Computed values

According to PBE, Co2RuSi (Fm-3m, cubic) (remark: without LO-TO splitting) has a highest optical phonon frequency at Γ of 261 1/cm.

According to PBE, ordered Sn0.5Si0.5O2 (R-3m, rhombohedral) (remark: without LO-TO splitting) has a highest optical phonon frequency at Γ of 1096 1/cm.

According to r²SCAN, TaNiSi (F-43m, cubic) (remark: without LO-TO splitting) has a highest optical phonon frequency at Γ of 305 1/cm.

According to LDA, BaCaF2Cl2 (P4mm) (remark: without LO-TO splitting) has a highest optical phonon frequency at Γ of 323 1/cm.

According to PET-MAD-S 1.6 (machine-learned potential), Cu2ClBr (P3m1) (remark: without LO-TO splitting) has a highest optical phonon frequency at Γ of 254 1/cm.

At the PET-OMat-S (machine-learned potential) level, IrCoNiSi6 (Imm2, orthorhombic) (remark: without LO-TO splitting) shows a highest optical phonon frequency at Γ of 394 1/cm.

According to PBE, trigonal Te (P3121) (+2% biaxial strain in the (0001) plane, other dimensions held) (remark: without LO-TO splitting) has a highest optical phonon frequency at Γ of 132 1/cm. Experiment gives unstrained Te (P3221) a highest zone-centre phonon of 142 cm⁻¹ (Raman).

According to PET-OMat-S (machine-learned potential), SrGa2As2 (P21/c, monoclinic) (remark: without LO-TO splitting) has a highest optical phonon frequency at Γ of 252 1/cm.

At the PET-OMat-S+D3(BJ) (machine-learned potential) level, HfSnSSe3 (P3m1, trigonal) (at 3 GPa) (remark: without LO-TO splitting) shows a highest optical phonon frequency at Γ of 333 1/cm.

At the PBE level, rocksalt KH (remark: without LO-TO splitting) shows a highest optical phonon frequency at Γ of 438 1/cm.

At the PBE level, CsBaI3 (Pm-3m) (remark: without LO-TO splitting) shows a highest optical phonon frequency at Γ of 113 1/cm.

According to MACE-MPA-0 (machine-learned potential), YLuAl2O6 (P-3m1, trigonal) (-3.6% biaxial strain in the (0001) plane) (remark: without LO-TO splitting) has a highest optical phonon frequency at Γ of 774 1/cm.